BLYP gives Ag2CoAl (P3m1) (at 2.5 GPa) a DOS within ~0.2 eV of EF of 0.645 states/eV per atom, a near-EF spin polarization of -35.93 % and a highest spin magnetic moment among all atomic sites of 1.117 μB.

DFT-PBE predicts that ordered In0.5Ga0.5As (Pmc2_1) has a theoretical density of 5.218 g/cm³, a nearest-neighbor distance averaged over all atoms of 2.538 Å, an a-axis lattice constant of 4.201 Å, a cell parameter along the b axis of 7.308 Å, a unit-cell edge length c of 6.932 Å and a mean As-site bond distance (CN = 4) of 2.587 Å.

DFT-PBEsol gives NiAs-type MoN (uniaxial [1-100] strain of +0.75%) an average volume per atom of 9.8 Å³/atom. In experiments on unstrained MoN (P63mc), the volume is 10.01 Å³/atom (diffraction).

B3LYP gives c-BP (+3% biaxial (001) strain at constant perpendicular cell length) a theoretical energy band gap of 2.31 eV. Experiment gives unstrained BP (F-43m) a band gap of 2.0 eV (298 K).

RPBE predicts that Cd6S5Se (Cm) (+1% (001) biaxial strain) has an average volume per atom of 28.1 Å³/atom.

DFT-PBE predicts that YPb3 (Pm-3m) has a DOS within ~0.2 eV of EF of 0.589 states/eV per atom.

PBE+D3(BJ) predicts that TaSe2 (P6_3/mmc) (+0.75% (0001) biaxial strain) has a lowest optical phonon frequency at Γ (imaginary shown as negative) of 18.54 cm⁻¹.

DFT-PBEsol predicts that SnGeSi4 (Cm) (uniaxial [100] strain of +0.8%) has an average volume per atom of 24.5 Å³/atom.

rigid-ion Morse (force field) predicts that ilmenite-type MgSnO3 (R-3) (+1.5% uniaxial strain along [0001], other dimensions held) has an elastic strain energy of 1.773 meV per atom and a uniaxial stress (+ tensile, − compressive) of 3.250 GPa.

DFT-PBE predicts that cubic perovskite GeTiO3 (remark: doubtful) has a me* of 0.28 m_0.

DFT-PBE gives LaAgLi (P-6m2) a DOS within ~0.2 eV of EF of 0.977 states/eV per atom and an average band velocity magnitude at EF of 3.155 10⁵ m/s.

GFN1-xTB (tight binding) predicts that Zr2Pt3Se10 (P-3m1) (remark: doubtful: it relaxed to a cell whose proportions differ from the given one's by over 8%) has a DOS within ~0.4 eV of EF of 0.528 states/eV per atom.

DFT (r2SCAN) predicts that ordered Cd0.75Zn0.25Se (P2_1) (uniaxial [001] strain of +1.5%) has an a-axis lattice constant of 7.324 Å, a cell parameter along the b axis of 6.908 Å, a unit-cell edge length c of 8.647 Å, a theoretical density of 5.455 g/cm³, a nearest-neighbor distance averaged over all atoms of 2.557 Å and a shortest Se–neighbor distance in the first coordination shell of 2.456 Å.

RPBE predicts that Mn2SSe (R-3m) (spins ferromagnetic) has a total magnetic moment per atom of 2.28 μB/atom.

DFT (r2SCAN) gives Si2CGe (Pmm2) (+2.25% [100]/[001] shear strain) a theoretical energy band gap of 0.00 eV.

DFT (LDA) predicts that VMoS3Se (P3m1) has a DOS within ~0.2 eV of EF of 0.541 states/eV per atom, a highest spin magnetic moment among all atomic sites of 0.003 μB and a near-EF spin polarization of -15.95 %.

PET-OMat-S+D3(BJ) (machine-learned potential) predicts that ordered InSe0.25S0.75 (P3m1) has a bulk modulus B of 30 GPa.

DFT-PBEsol gives GeSi14C (P3m1) (+1.6% uniaxial strain along [11-20]) an average volume per atom of 19.1 Å³/atom.

DFT-PBE gives CdCoAl4 (Pmma) (remark: doubtful: it includes the strain energy of another functional's geometry) a formation enthalpy of -0.18 eV atom⁻¹.

WC gives ordered InCl0.5Br0.5 (P4/mmm) a formation enthalpy of -0.86 eV atom⁻¹.

PBE+D3(BJ) predicts that CoSnH3 (Cmcm) has an a-axis lattice constant of 3.237 Å, a cell parameter along the b axis of 13.18 Å, a unit-cell edge length c of 4.684 Å, a theoretical density of 6.005 g/cm³, a nearest-neighbor distance averaged over all atoms of 1.481 Å and a shortest Co–neighbor distance in the first coordination shell of 1.592 Å.

DFT (LDA) predicts that PtNiSi2 (Pmn2_1) (-2.4% biaxial (001) strain at constant perpendicular cell length) has a DOS within ~0.2 eV of EF of 0.272 states/eV per atom, an elastic strain energy of 23.35 meV per atom and an average in-plane normal stress (+ tensile, − compressive) of -12.35 GPa.

DFT-PBEsol gives CdFe2O4 (I41/amd) an average volume per atom of 11.6 Å³/atom.

PET-OMat-S (machine-learned potential) gives Mn2SeTe (P-4m2) (remark: not the ground state) a formation enthalpy of -0.21 eV atom⁻¹.

TPSS predicts that Sc2ZnPb (P4/mmm) (remark: doubtful: it includes the strain energy of another functional's geometry) has a formation enthalpy of -0.34 eV atom⁻¹.

GFN1-xTB (tight binding) gives 2H-WSSe (-1% (0001) biaxial strain) (remark: doubtful: it relaxed to a cell whose proportions differ from the given one's by over 8%) an elastic strain energy of 2.469 meV per atom and an average in-plane normal stress (+ tensile, − compressive) of -2.281 GPa.

DFT (r2SCAN) predicts that hexagonal NbSi2 (uniaxial [1-100] strain of +3%) has a DOS within ~0.2 eV of EF of 0.350 states/eV per atom.

PET-OMAD-S (machine-learned potential) gives CdTl2SnSb4 (Cm) a Voigt–Reuss–Hill shear modulus of 16.97 GPa, a Hill Young's modulus EH of 44.36 GPa, a ν_VRH of 0.307, a longitudinal acoustic velocity (polycrystalline average) of 3.036 km/s, a shear sound speed (polycrystalline) of 1.601 km/s and a Debye characteristic temperature from elastic data of 162.4 K.

DFT-PBEsol predicts that hexagonal La2O2S (uniaxial [0001] strain of +1.2%) has a mean lateral strain ε_lat of -0.335 %.

DFT-PBEsol predicts that Co2Pt5IrSi8 (Cm) has a DOS within ~0.4 eV of EF of 0.224 states/eV per atom.

DFT-PBE gives zircon-type HfSiO4 a harmonic mean of the directional hole effective masses of 2.393 m_0.

rVV10 gives h-BN (+2% (0001) biaxial strain) (remark: doubtful) a harmonic mean of the directional hole effective masses of 0.988 m_0.